DFT results

| compound | symmetry | case | functional | remark | result | measured |
|---|---|---|---|---|---|---|
| TaNaO3 | R3c | - | DFT-PBEsol | - | D_calc 7.039 g/cm3; nearest-neighbor distance averaged over all atoms 2.051 Å; lattice parameter along the a axis 5.499 Å; unit-cell parameter c 13.62 Å; average distance d_avg from Ta to the 6 nearest atoms 1.982 Å | TaNaO3 (Pnma): density = 7.127 g/cm³ (single crystal) |
| TlSr2AsI2 | P-6m2 | Cd-on-Tl substitution, under +0.75% of biaxial strain in the (0001) plane (on the ordered crystal's own axes), 1 in 4 | DFT-PBE | doubtful: the moment doesn't fit the electron count, so bands are partly filled on this k-mesh | calculated largest E_g near the Fermi energy 0.530 eV; calculated HOMO-LUMO gap 0.000 eV | - |
| low quartz (SiO2) | - | (0001) surface, 16.4 Å film | HSE06+D3(BJ) | - | calculated direct gap E_g,dir 5.647 eV | bulk SiO2 (P42/mnm): optical gap = 8.75 eV (single crystal, 290 K, optical absorption threshold) |
| ZnMg5O6 | Cmmm | (010) surface, 12.7 Å film | DFT (LDA) | doubtful: it includes the strain energy of another functional's geometry | γ_surf 1.16 J m⁻² | - |
| Ti2VCN2 | P-3m1 | (10-10) surface, 10.4 Å film | vdW-DF-cx | doubtful: it includes the strain energy of another functional's geometry | γ_surf 3.20 J m⁻² | - |
| orthorhombic GeS | - | nanosheet, 1 layer | hybrid DFT (HSE06) | - | ionization potential (IP) 5.38 eV | GeS (orthorhombic (GeS-type, Pnma)): ionisation energy = 5.7 eV (photoemission) |
| InCd | P4/nmm | (110) surface, 8.9 Å film | DFT-PBEsol | - | average DOS within approximately ±0.2 eV of the Fermi level 0.420 states/eV per atom | - |
| Al2PAs | P-4m2 | (100) surface, 9.9 Å film | PET-MAD-S 1.6 (machine-learned potential) | - | γ_surf 0.92 J m⁻² | - |
| Sc3GaN4 | R-3m | S substituting for N (next to 3 Ga and 3 Sc), 1 in 16 | DFT (r2SCAN) | - | calculated largest E_g near the Fermi energy 0.838 eV; calculated HOMO-LUMO gap 0.000 eV | - |
| scheelite ZrGeO4 | - | (001) surface, 10.5 Å film | HSE06@PBE | - | calculated direct gap E_g,dir 5.945 eV | - |
| C15 NbCr2 | Fd-3m | - | DFT (LDA) | doubtful | average DOS within approximately ±0.4 eV of the Fermi level 1.037 states/eV per atom | - |
| In2SeS | - | Te-on-Se substitution in a sheet, 1 in 9 | DFT-PBEsol | doubtful | ionization potential (IP) 5.91 eV | - |
| Ge3As4 | P-43m | - | DFT (LDA) | - | bulk modulus B 59 GPa | - |
| InBP2 | P3m1 | Cd-on-In substitution, 1 in 9 | DFT (r2SCAN) | - | average DOS within approximately ±0.4 eV of the Fermi level 0.112 states/eV per atom | - |
| TlBiTe2 | - | (11-20) film, about 11 Å thick, with Sb for the outermost Bi | DFT-PBEsol | - | electron affinity χ 4.38 eV | - |
| SnO | Pmn21 | - | r2SCAN+rVV10 | - | lattice parameter along the a axis 3.312 Å; b 5.770 Å; unit-cell parameter c 3.953 Å; D_calc 5.921 g/cm3; nearest-neighbor distance averaged over all atoms 2.124 Å; mean interlayer spacing ⟨d⟩ 5.770 Å | SnO (tetragonal, P4/nmm): density = 6.45 g/cm³ (298 K) |
| MoNbSe4 | P-6m2 | neutral missing Nb atom, 24-atom cell | rev-vdW-DF2 | - | average outward displacement of the defect's nearest neighbors 0.007 Å; largest displacement of a host atom 0.075 Å | - |
| MgZnO2 | Pmn21 | (100) surface, 6.5 Å film | HSE06@PBE | - | electron affinity χ 3.26 eV | - |
| Sn2GeSiO8 | Cmm2 | neutral missing O atom (site 1 of 4), 24-atom cell, from the pure elements | SCAN | doubtful: it includes the strain energy of another functional's geometry | formation enthalpy 4.48 eV | - |
| MoWSe4 | - | nanosheet | DFT-PBEsol | - | electron affinity χ 5.02 eV | - |
| NiLaBN | P4/nmm | (100) surface, 5.6 Å film | DFT-PBE | - | electron work function 2.92 eV | - |
| SnGeSi2O8 | Cmmm | - | DFT-PBEsol | - | lattice parameter along the a axis 6.146 Å; b 6.300 Å; unit-cell parameter c 5.754 Å | - |
| matlockite-type BaFCl | P4/nmm | (100) surface, 4.3 Å film | DFT (r2SCAN) | - | electron affinity χ 1.18 eV | - |
| Si5Ge3 | P-43m | Sb substituting for Si (next to 3 Ge and 1 Si), 10% Sb | DFT-PBEsol | - | lattice parameter along the a axis 5.574 Å; average nearest-neighbor distance at the 4-coordinate dopant site 2.595 Å; ΔV_atom/V_atom 3.451 % | - |
| Hg3Ru9B2C | P-3m1 | - | DFT-PBE | - | D_calc 12.10 g/cm3; nearest-neighbor distance averaged over all atoms 2.227 Å; lattice parameter along the a axis 5.845 Å; unit-cell parameter c 7.163 Å; average distance d_avg from C to the 6 nearest atoms 2.039 Å; average distance d_avg from B to the 6 nearest atoms 2.081 Å | - |
| Al2Ga2N3P | Pm | O-on-N substitution (site 3 of 3), 1 in 12 | DFT (LDA) | - | lattice parameter along the a axis 5.300 Å; b 3.285 Å; unit-cell parameter c 5.889 Å; average nearest-neighbor distance at the 4-coordinate dopant site 2.141 Å; ΔV_atom/V_atom 1.340 % | - |
| AlBN2 | Pmc21 | - | DFT (LDA) | doubtful: it includes the strain energy of another functional's geometry | ΔH_mix relative to AlN (P63mc) and BN (P63mc) 243.7 meV/atom | - |
| wurtzite HgS | - | (10-10) surface, 14.4 Å film | hybrid DFT (HSE06) | - | electron affinity χ 5.14 eV | - |
| Sn4S5Se3 | P3m1 | Sb-on-Sn substitution (site 2 of 4), 1 in 12 | optB88-vdW | doubtful: it includes the strain energy of another functional's geometry | substitution energy E_sub 0.86 eV | - |
| CrSiTe3 | - | nanosheet | DFT (r2SCAN) | - | electron affinity χ 4.46 eV | - |
| Ta2O5 | Cmmm | (010) surface, 12.9 Å film | PBE0@PBE | - | ionization potential (IP) 7.18 eV | - |
| Au | Fm-3m | (110) surface, 13.0 Å film | PBEsol+D3(BJ) | doubtful: it includes the strain energy of another functional's geometry | γ_surf 2.01 J m⁻² | Au (fcc, Fm-3m): mean surface energy = 1.4 J/m² |